First-principles data

(11-20)-oriented AlB3As4 surface [No. 160], 7.0 Å thick | SG4 | calculated band-gap energy 0.48 eV
Y2ZrInO [P4/mmm], neutral Zr vacancy, 30-atom cell, from the pure elements | DFT-PBEsol | defect formation enthalpy ΔHf 0.67 eV
Pd2CuIn [I4/mmm], (100) surface, 8.1 Å film | hybrid DFT (HSE06) | calculated band-gap energy 0.00 eV
Al4P3As [No. 156] | DFT-PBEsol | ε(0) 10.9
(0 1 0)-oriented AgTlS surface [No. 62], 4.3 Å thick | MS0 | valence band maximum below the vacuum level 4.32 eV
Pb7Se2Te5 [P-1], neutral Li interstitial, 28-atom cell | hybrid DFT (HSE06) | calculated largest Eg near the Fermi energy 0.879 eV | calculated energy gap between occupied and unoccupied states 0.000 eV
Hf5GaSb3 [No. 193], Pb_Sb, 1 out of 12 | DFT (r2SCAN) | mean density of states in a window of roughly ±0.4 eV centred on EF 0.377 states/eV per atom
tolbachite (copper(II) chloride) | r²SCAN+D3(BJ) | maximum local spin moment 0.550 Bohr magnetons; vs lab value: ordered moment = 0.5 μB (monoclinic layered, for Cu, 2 K, neutron powder diffraction)
Nb4WSi3 [No. 140] | DFT-PBEsol | wavenumber of the lowest-lying optical phonon at the Brillouin zone centre (negative if imaginary) 112.4 1/cm
(1 0 0)-oriented Ti2PtSi2 surface [No. 127], 15.4 Å thick | hybrid DFT (HSE06) (remark: doubtful: it includes the strain energy of another functional's geometry) | surface energy 2.18 J/m^2
Zr2Nb3TaGe4 [No. 6] | DFT-PBEsol | E_form -0.64 eV atom⁻¹
Cs2SeS2 [Cmc21], Cl substituting for S, 1 in 12 | DFT (r2SCAN) | cell spin magnetic moment 1 Bohr magnetons | maximum local spin moment 0.253 Bohr magnetons
Li2HfTiRh2Pb2 [No. 115] | LAK | median ħω of optical transitions 2.764 eV | alloy formation enthalpy from the F-43m parent compounds LiHfRhPb and LiTiRhPb 1.974 meV atom⁻¹
Mn2SnS6 [No. 12], atomically thin sheet, 2 layers thick | hybrid DFT (HSE06) | calculated band-gap energy 0.96 eV
(11-20)-oriented NiCu3Al6 surface [No. 156], 6.1 Å thick | DFT (r2SCAN) | vacuum work function 4.67 eV
Ca3Cu2Ni2As4 [P-3m1], Hf substituting for Ca (next to 6 As and 6 Cu), 1 in 9 | DFT-PBEsol | ΔE_sub 1.31 eV
Na2CdSnS4 [No. 82] | sX-LDA | calculated minimum direct band gap 2.511 eV
SRO [No. 140] | vdW-DF-cx | mean density of states in a window of roughly ±0.4 eV centred on EF 0.623 states/eV per atom | spin polarization near EF -12.30 % | maximum local spin moment 0.999 Bohr magnetons; vs lab value: SrRuO3 (Pnma): ordered moment = 1.4 μB (for Ru, at a low temperature, by neutron diffraction, on a powder)
CaAuIn [Pnma], Pb substituting for In, 12.5% Pb | DFT (r2SCAN) | unit-cell parameter a 7.406 Å | cell length b 4.655 Å | cell parameter along the c axis 8.390 Å | average distance from the dopant site to its 4 nearest neighbors 2.914 Å | atomic volume change ΔΩ/Ω0 1.004 %
Bi2Sb4Te9 [No. 156], Pb_Sb (site 2 of 4), 1 out of 12 | HSE06+D3(BJ) | calculated largest Eg near the Fermi energy 0.257 eV | calculated energy gap between occupied and unoccupied states 0.000 eV
W5MoAlNi [Pmm2] | EAM (force field) | V/N 16.1 A^3/atom
Mg3V2O8 [Cmce], Na substituting for V, 1 in 4 | hybrid DFT (HSE06) | calculated energy gap between occupied and unoccupied states 1.982 eV | cell spin magnetic moment 4 Bohr magnetons | maximum local spin moment 0.842 Bohr magnetons
RuCuCo2Al4 [No. 139], neutral V_Ru, 32 atoms per supercell | hybrid DFT (HSE06) | mean density of states in a window of roughly ±0.4 eV centred on EF 0.185 states/eV per atom
V5GaB2 [No. 140], neutral v_V (14-fold site), 32 atoms per supercell, pure elements as reference | hybrid DFT (HSE06) (remark: doubtful: it includes the strain energy of another functional's geometry) | defect formation enthalpy ΔHf 3.41 eV